When GaBP<sub>2</sub> (space group P-6m2) is calculated with HSE06, the calculated band-gap energy is 0.7 eV.
We ran PBEsol on In<sub>2</sub>Ga<sub>2</sub>P<sub>3</sub>Sb (space group Pm) and found that its formation energy is -0.2 eV atom⁻¹.
When Cd<sub>3</sub>SSe<sub>2</sub> (space group P-3m1) is calculated with PBEsol, the volume is 22 Å3/atom.
When ScGaO<sub>3</sub> (space group C2/m) is calculated with MACE-MPA-0 (machine-learned potential), the polycrystalline shear modulus in the Voigt-Reuss-Hill approximation is 68.01 GPa, the E<sub>Hill</sub> is 177.0 GPa, the ν (Hill average) is 0.301, the speed of sound (longitudinal, polycrystalline) is 7.329 km/s, the v<sub>t</sub> (polycrystal) is 3.908 km/s and the θ<sub>D</sub>^el is 565.7 K.
We ran r2SCAN on Bi2RuFeO6 (space group C2/m) and found that its electronic DOS in a window of about ±0.2 eV centered on the Fermi energy is 0.305 states/eV per atom, its spin polarisation of the electronic states near the Fermi level is -88.50 % and its maximum local spin moment is 4.001 μ_B.
We ran PBEsol on TiIrO4 (space group Cmmm) and found that its formation energy is -1.9 eV atom⁻¹.
When Ga<sub>6</sub>PN<sub>5</sub> (space group P31m) is calculated with PBEsol, the reciprocal of the direction-averaged inverse hole effective mass is 0.395 mₑ, the polycrystalline shear modulus in the Voigt-Reuss-Hill approximation is 90.77 GPa, the E<sub>Hill</sub> is 229.2 GPa, the second-order elastic constant C<sub>11</sub> is 290.7 GPa and the second-order elastic constant C<sub>12</sub> is 107.3 GPa.
When NaCl-type SnS is calculated with MACE-MPA-0 (machine-learned potential), the formation energy is -0.4 eV atom⁻¹. As measured, SnS (Pnma) has a formation enthalpy of -100 kJ/mol, or -0.5182 eV/atom (298 K).
We ran PBE on Al<sub>3</sub>P<sub>2</sub>As (space group Imm2) and found that its reciprocal of the direction-averaged inverse hole effective mass is 0.308 mₑ, its polycrystalline shear modulus in the Voigt-Reuss-Hill approximation is 45.70 GPa, its E<sub>Hill</sub> is 114.4 GPa, its ν (Hill average) is 0.252 and its Vickers hardness (empirical model) is 6.900 GPa.
We ran PBEsol on Ba2TiRuO6 (space group P4/mmm) and found that its lattice parameter a is 3.963 angstrom, its cell length c is 7.989 angstrom, its volumetric mass density is 6.877 g/cm^3, its mean nearest-neighbour distance is 2.142 angstrom, its d<sub>min</sub>(Ru–first shell) is 1.981 angstrom and its longest Ru–neighbour distance in the first coordination sphere is 2.025 angstrom.
When SrCaNb<sub>2</sub>O<sub>6</sub> (space group P4/mmm) is calculated with MACE-MPA-0 (machine-learned potential), the second-order elastic constant C<sub>44</sub> is 41.51 GPa.
When Ag<sub>3</sub>Cu<sub>3</sub>Sn<sub>2</sub> (space group R3m) is calculated with PBEsol, the electronic DOS in a window of about ±0.2 eV centered on the Fermi energy is 0.234 states/eV per atom.
When YPdAl (space group P-62m) (on the lattice of YNiAl) is calculated with PBE, the calculated band-gap energy is 0.0 eV.
We ran LDA on NiCu3 (space group I4/mmm) and found that its volume is 11 Å3/atom.
We ran r2SCAN on Mg<sub>2</sub>TaSb<sub>3</sub>O<sub>12</sub> (space group Cmm2) and found that its v<sub>t</sub> (polycrystal) is 4.036 km/s and its θ<sub>D</sub>^el is 595.7 K.
We ran PBEsol on CsMnF<sub>3</sub> (space group Pm-3m) (keeping the RbMnF<sub>3</sub> lattice) and found that its polycrystalline shear modulus in the Voigt-Reuss-Hill approximation is 36.93 GPa, its E<sub>Hill</sub> is 97.34 GPa, its maximum local spin moment is 4.097 μ_B, its ν (Hill average) is 0.318, its speed of sound (longitudinal, polycrystalline) is 5.034 km/s and its v<sub>t</sub> (polycrystal) is 2.600 km/s. Measurements on unstrained CsMnF3 (Pm-3m) find an ordered moment of 4.77 μB (for Mn, 10 K, neutron powder diffraction).